How well do first-principles methods describe CeReB4 (Pbam)?

Volume
- measured: 10.56 Å³/atom (diffraction)
- calculated, r²SCAN: 10.68 Å³/atom